Calculations on AlInGaAs3 (Cc) with PET-OMat-S (machine-learned potential) yield a Hill shear modulus of 32.65 GPa, a Hill-averaged Young's modulus of 82.42 GPa, a highest zone-center phonon frequency of the computed cell of 336.7 1/cm, a mixing enthalpy with respect to Imm2 In2GaAs3 and Imm2 Al2GaAs3 of 3.064 meV per atom, a polycrystalline Poisson's ratio ν (Hill average) of 0.262 and a Vickers hardness predicted by an empirical model of 4.930 GPa.

With PET-OMat-S (machine-learned potential), we obtain for Ni2Cu3Al5 (Cm) a Hill shear modulus of 67.85 GPa and a Hill-averaged Young's modulus of 172.3 GPa.

Calculations on Sc3CdC (Pm-3m) with vdW-DF-cx yield a Hill shear modulus of 52.01 GPa, a Hill-averaged Young's modulus of 132.9 GPa, a stiffness matrix element C11 of 145.2 GPa, a stiffness matrix element C12 of 76.93 GPa and a stiffness matrix element C44 of 68.97 GPa.

With DFT-PBE, we obtain for Zn2CdHgSe4 (P-42m) a Hill shear modulus of 19.71 GPa, a Hill-averaged Young's modulus of 52.26 GPa, a highest zone-center phonon frequency of the computed cell of 188.6 1/cm, a mixing enthalpy with respect to P-43m Zn3CdSe4 and P-43m CdHg3Se4 of 7.080 meV per atom, a polycrystalline Poisson's ratio ν (Hill average) of 0.326 and a longitudinal sound speed in the polycrystalline material of 3.597 km/s.

As measured, La (Fm-3m) has a C11 of 34.5 GPa (fcc, single crystal, 298 K, metastable fcc phase), a C12 of 20.4 GPa (fcc, single crystal, 298 K, metastable fcc phase), a C44 of 18 GPa (fcc) and a Poisson's ratio of 0.28 (fcc, polycrystal, derived from measured elastic moduli). As measured, La (dhcp, P63/mmc) has a shear modulus of 14.9 GPa. As measured, La (hcp, P63/mmc) has a Young's modulus of 38.4 GPa. With PET-OMat-S (machine-learned potential), we obtain for fcc lanthanum a Hill shear modulus of 11.04 GPa, a Hill-averaged Young's modulus of 28.25 GPa, a stiffness matrix element C11 of 30.43 GPa, a stiffness matrix element C12 of 16.83 GPa, a stiffness matrix element C44 of 15.27 GPa and a polycrystalline Poisson's ratio ν (Hill average) of 0.280.

With MACE-MPA-0 (machine-learned potential), we obtain for AgAuNi4Sn4 (Pm) a Hill shear modulus of 42.02 GPa and a Hill-averaged Young's modulus of 111.3 GPa.

Calculations on cubic cesium lead fluoride (Pm-3m) with DFT-PBE yield a Hill shear modulus of 15.69 GPa, a Hill-averaged Young's modulus of 41.51 GPa, a stiffness matrix element C11 of 79.00 GPa, a stiffness matrix element C12 of 18.95 GPa, a stiffness matrix element C44 of 9.85 GPa and a polycrystalline Poisson's ratio ν (Hill average) of 0.322.

When TiCo (Pm-3m) is measured, the shear modulus is 54 GPa, the Young's modulus is 143 GPa and the Debye temperature is 400 K (from elastic constants, quoted from Siethoff). With PET-OMat-S (machine-learned potential), we obtain for TiCo (P4/mmm) a Hill shear modulus of 61.85 GPa, a Hill-averaged Young's modulus of 162.7 GPa, a polycrystalline Poisson's ratio ν (Hill average) of 0.315, a longitudinal sound speed in the polycrystalline material of 5.856 km/s, a polycrystalline transverse sound velocity of 3.042 km/s and a Debye temperature derived from elastic moduli of 428.1 K.

With PET-OMat-S (machine-learned potential), we obtain for ScInN2 (P3m1) a Hill shear modulus of 50.11 GPa, a Hill-averaged Young's modulus of 133.0 GPa, a stiffness matrix element C11 of 211.4 GPa, a stiffness matrix element C12 of 105.2 GPa, a stiffness matrix element C13 of 90.92 GPa and a stiffness matrix element C33 of 166.7 GPa.

Calculations on KRbAl2Ge2O8 (P3) with MACE-MPA-0 (machine-learned potential) (remark: doubtful: the cell is unstable against strain in DFT) yield a Hill shear modulus of 15.36 GPa, a Hill-averaged Young's modulus of 42.20 GPa and a polycrystalline Poisson's ratio ν (Hill average) of 0.373.

Calculations on Fe2CoCu (Pmmm) with PET-OMat-S (machine-learned potential) yield a Hill shear modulus of 52.25 GPa and a Hill-averaged Young's modulus of 140.0 GPa.

With SevenNet-l3i5 (machine-learned potential), we obtain for Fe6AlInC2 (Fm-3m) a Hill shear modulus of 70.29 GPa, a Hill-averaged Young's modulus of 191.9 GPa, a highest zone-center phonon frequency of the computed cell of 740.0 1/cm, a mixing enthalpy with respect to Pm-3m Fe3AlC and Pm-3m Fe3InC of 2.563 meV per atom, a polycrystalline Poisson's ratio ν (Hill average) of 0.365 and a longitudinal sound speed in the polycrystalline material of 6.625 km/s.

With PET-OMat-S (machine-learned potential), we obtain for MnFeNi2 (P4mm) a Hill shear modulus of 77.07 GPa, a Hill-averaged Young's modulus of 193.6 GPa, a stiffness matrix element C11 of 268.1 GPa, a stiffness matrix element C12 of 30.38 GPa, a stiffness matrix element C13 of 104.2 GPa and a stiffness matrix element C33 of 177.9 GPa.

Measurements on NaCl (Fm-3m) find a shear modulus of 14.8 GPa (isotropic-solid value), a Young's modulus of 40 GPa (rock salt), a C11 of 49.6 GPa (300 K), a C12 of 12.4 GPa (single crystal, 298 K, adiabatic) and a C44 of 13 GPa (single crystal). With DFT-PBEsol, we obtain for NaCl (sodium chloride) a Hill shear modulus of 15.22 GPa, a Hill-averaged Young's modulus of 38.16 GPa, a stiffness matrix element C11 of 54.89 GPa, a stiffness matrix element C12 of 11.32 GPa, a stiffness matrix element C44 of 11.93 GPa and a highest zone-center phonon frequency of the computed cell of 185.9 1/cm.

Calculations on Li4Ga4Si3Ge (P-43m) with PET-OMat-S (machine-learned potential) yield a Hill shear modulus of 44.70 GPa, a Hill-averaged Young's modulus of 108.7 GPa, a highest zone-center phonon frequency of the computed cell of 342.3 1/cm, a mixing enthalpy with respect to F-43m LiGaSi and F-43m LiGaGe of 1.717 meV per atom, a polycrystalline Poisson's ratio ν (Hill average) of 0.216 and a longitudinal sound speed in the polycrystalline material of 5.747 km/s.

With DFT-PBEsol, we obtain for CdO (cadmium oxide) (Fm-3m) a Hill shear modulus of 48.70 GPa, a Hill-averaged Young's modulus of 131.5 GPa, a stiffness matrix element C11 of 213.9 GPa, a stiffness matrix element C12 of 112.0 GPa, a stiffness matrix element C44 of 47.27 GPa and a polycrystalline Poisson's ratio ν (Hill average) of 0.350.